Simulation summary

DFT-PBEsol gives hexagonal ordered Mg$_{0.5}$Zn$_{0.5}$O (P$\bar{6}$m2) a volume of 11.2 Å³/atom.
DFT-PBE predicts that C15 TaV$_2$ (P = 2 GPa) has a volume of 15.0 Å³/atom. Experimentally, TaV2 (Fd-3m) at ambient pressure has a volume of 15.29 Å³/atom (diffraction).